Computed values

With PW91, we obtain for a Pb-on-Ta substitution in TaNbC2 (space group No. 156) (site fraction 1/9) a density of states within about 0.4 eV of the Fermi level of 0.568 states/eV per atom.
Calculations on the (001) surface of PdCu3As2 (space group No. 115) (17.7 Å thick film) with PW91 yield a work function of 4.6 eV.
Calculations on As substituting for Ge (site 2 of 4) in SnSi3Ge4 (space group P3m1) (1 in 16) with r2SCAN (remark: doubtful: it includes the strain energy of another functional's geometry) yield a substitution energy of 0.0 eV.
Calculations on CaFCl (space group No. 194) with r2SCAN+rVV10 yield a volume of 18 Å³/atom. Measurements on CaFCl (P4/nmm) find a volume of 17.23 Å³/atom (diffraction).
With HSE06, we obtain for a sheet of SiC (space group P-6m2) (3 layers) an electron affinity of 2.5 eV. Experimentally, SiC (4H, P63mc) has an electron affinity of 3.8 eV (approximate value).
With PBEsol, we obtain for a neutral H interstitial defect in rock-salt SnSb (32-site supercell) a density of states within about 0.4 eV of the Fermi level of 0.452 states/eV per atom.
Calculations on a neutral vacancy on the Ti sublattice (site 2 of 2) in Ti4InC2Sb (space group No. 187) (32-site supercell) with RPBE yield a density of states within about 0.4 eV of the Fermi level of 0.545 states/eV per atom.
With HSE06, we obtain for the (11-20) surface of B2AsSb (space group R3m) (3.5 Å film) an electron affinity of 3.8 eV.
With PBE, we obtain for Sr2ZrSnO6 (space group No. 127) a formation energy of -2.7 eV/atom.
With PBE, we obtain for a Ge-on-Pb substitution in SiPb (space group No. 186) (site fraction 1/18) a substitution energy of -0.5 eV.
Calculations on a neutral vacancy on the Ti sublattice in B2 TiRu (in the ruthenium-rich limit, using a cell of 32 atoms) with PBEsol yield a formation energy of 2.6 eV.
Calculations on the (001) surface of ZrTi2N3 (space group No. 71) (9.3 Å thick film) with PBE yield a mean distance to the nearest neighbour of 2.105 Å, a distance between the film's outermost nuclei of 7.727 Å and a shortest distance between two atoms of 2.034 Å.
With AM05, we obtain for a sheet of InTe an ionization energy of 5.3 eV.
Calculations on the (10-11) surface of BaCd2Sb2 (space group P-3m1) (7.3 Å film) with PBEsol yield a calculated band gap of 0.6 eV.
With r2SCAN, we obtain for the (010) surface of Nb2O5 (space group No. 59) (19.3 Å thick film) a mean distance to the nearest neighbour of 1.857 Å, a distance between the film's outermost nuclei of 17.47 Å and a shortest distance between two atoms of 1.775 Å.
Calculations on Si7Ge (space group No. 215) with PBE0 (remark: doubtful: it includes the strain energy of another functional's geometry) yield an energy of mixing from Ge and Si in the Fd-3m structure of 5.637 meV/atom.
With r2SCAN+SOC, we obtain for GaAlN2 (space group No. 123) a volume of 9 Å³/atom.
Calculations on the (10-10) surface of wurtzite CdTe (space group No. 186) (7.9 Å thick film) with HSE06@PBE yield an ionization energy of 5.7 eV. Experiment gives CdTe (F-43m) an ionisation energy of 5.9 eV (sum of gap and electron affinity).
Calculations on a sheet of GaNbS2Se2 (space group No. 6) (1 layer thick) with PET-OMAD-S+D3(BJ) (machine-learned potential) yield a formation energy of -0.5 eV/atom.
Calculations on a Sb-on-Sn substitution in SnCdSeTe (space group No. 160) (site fraction 1/7) with LDA yield a density of states within about 0.4 eV of the Fermi level of 0.214 states/eV per atom.
With vdW-DF-C09, we obtain for a sheet of NbSTe (space group No. 160) (3 ML) a density of states within about 0.2 eV of the Fermi level of 0.849 states/eV per atom.
Calculations on the (110) surface of VNbN2 (space group Cmc21) (3.9 Å film) with PBE (remark: doubtful: it includes the strain energy of another functional's geometry) yield a surface energy of 2.5 J/m2.
Calculations on a B-on-S substitution in Pb2TeS (space group No. 166) (site fraction 1/7) with PBE yield a net spin moment of the cell of 1.066 μB and a largest spin moment on one atom of 0.485 μB.
Calculations on the (100) surface of Na6PbO5 (space group No. 107) (7.8 Å thick film) with PBE yield a calculated smallest direct gap of 0.195 eV.
Calculations on a Te-on-S substitution (site 1 of 3) in a sheet of TaSn2S3Se3 (site fraction 1/9) with r2SCAN yield a density of states within about 0.4 eV of the Fermi level of 0.232 states/eV per atom.
With PBE+D3(BJ), we obtain for a sheet of PbZnSeTe (space group No. 160) (1 layer thick) a mean distance to the nearest neighbour of 2.694 Å, a height between the outermost atoms of 5.008 Å and a lattice constant a of 4.248 Å.
With PET-OMat-S (machine-learned potential), we obtain for VCoNiSi3 (space group R3m) a volume of 13 Å³/atom.
Calculations on a (110) film of Nb (about 12 Å thick) with PBE yield a density of states within about 0.2 eV of the Fermi level of 1.432 states/eV per atom.
Calculations on In2Ga2AlP5 (space group No. 160) with SevenNet-l3i5 (machine-learned potential) yield a shear modulus (Hill average) of 35.41 GPa, a Young's modulus (Hill average) of 89.07 GPa, an elastic constant C11 of 109.8 GPa, an elastic constant C12 of 34.96 GPa, an elastic constant C13 of 32.74 GPa and an elastic constant C33 of 131.8 GPa.
With vdW-DF, we obtain for a neutral vacancy on the Ge sublattice in SnGeSiN4 (space group No. 11) (28-site supercell) a net spin moment of the cell of 4 μB and a largest spin moment on one atom of 0.865 μB.
Calculations on the (11-20) surface of SiC3 (space group R3m) (4.2 Å film) with PBE+rVV10L yield an electron affinity of 4.2 eV.
With LDA, we obtain for a neutral N vacancy (next to 2 Ge and 1 Si) in GeSiN2O (space group Cm) (30-atom cell) a net spin moment of the cell of 1 μB and a largest spin moment on one atom of 0.119 μB.